DFT results

Compound	Symmetry	Case	Functional	Remark	Result	measured
TiCoAgCu	P4mm	at 6 GPa	DFT-PBEsol	-	calculated band gap E$_g$ 0.00 eV	-
Si$_4$C$_3$Ge	I$\bar{4}$2m	at 7.5 GPa	DFT-r2SCAN	without LO-TO splitting	maximum zone-center phonon frequency (no LO-TO splitting) 783 cm-1	-
Al$_4$GeO$_8$	C2/m	-	DFT-PBEsol	-	effective mass of electrons 0.41 m0	-
YNi$_2$P$_2$	P$\bar{3}$m1	on the lattice of ScNi2P2	DFT-r2SCAN	-	DOS within ~0.2 eV of E$_F$ 0.669 states/eV per atom; isotropically averaged Drude plasma energy 4.823 eV; intraband plasma energy for polarisation parallel to the basal plane 4.869 eV; ħω_p,c 4.728 eV; ρ$_{0λ}$ averaged over transport directions 11.27 10⁻¹⁶ Ω m²; resistivity–mean free path product in the basal plane 11.07 10⁻¹⁶ Ω m²	-
InGa5P5Sb	P3m1	-	DFT-HSE06	-	average volume per atom 22.6 Å^3/atom	-
Rb2AuI	P4/mmm	-	WC	-	lowest ω$_{opt}$(Γ) (< 0 if imaginary) 37.40 cm-1	-
HgBe$_3$S$_3$Se	R3m	-2% uniaxial strain along [11-20]	DFT-r2SCAN	-	mean transverse normal strain 0.467 %	-
Ti3Ru	Cmcm	-	DFT-HSE06	-	average volume per atom 15.5 Å^3/atom	-
Ga$_7$N$_3$Sb$_4$	R3	-	DFT-r2SCAN	-	average volume per atom 19.6 Å^3/atom	-
D019 Ni$_3$Sn	-	-1.2% uniaxial strain along [1-100]	HSEsol+SOC	-	average volume per atom 12.0 Å^3/atom	unstrained Ni3Sn (P63/mmc): volume = 12.89 Å³/atom (diffraction)
MgCd$_2$BeS$_4$	Pm	-	SevenNet-0 (machine-learned potential)	-	bulk modulus B 57 GPa	-
LaRu$_2$P$_2$	Fmmm	-	DFT-PBEsol	doubtful: it relaxed to a cell whose proportions differ from the given one's by over 8%	DOS within ~0.4 eV of E$_F$ 0.507 states/eV per atom; ω$_{max}$(Γ) of the simulation cell 392.4 cm-1	-
TiNbPd2	P4/mmm	-	AM05	-	E$_{form}$ -0.42 eV per atom	-
Al4GaN5	Immm	-	optB88-vdW	doubtful: it includes the strain energy of another functional's geometry	E$_{form}$ -1.22 eV per atom	-
MgTlBiCl$_6$	P312	+2.4% biaxial strain in the (11-20) plane	DFT-HSE06	-	average volume per atom 32.9 Å^3/atom	-
CsCdYF$_6$	P312	-	r2SCAN+D3(BJ)-ATM+SOC	doubtful	directionally averaged hole effective mass (harmonic mean) 5.970 m0	-